DFT results

| formula | space group | theory | volume [Å³ per atom] | lab value |
|---|---|---|---|---|
| CsYCdN2 | P-4m2 | PBEsol | 24.0 | - |
| PbZrSrBaO$_{6}$ | F$\bar{4}$3m | MACE-MPA-0+D3(BJ) (machine-learned potential) | 15.3 | - |
| NiCoB$_{2}$ | Pmn2$_{1}$ | MACE-MPA-0 (machine-learned potential) | 7.9 | - |
| TiYGe | P4/nmm | PBEsol | 20.3 | volume = 20.85 Å³/atom (diffraction) |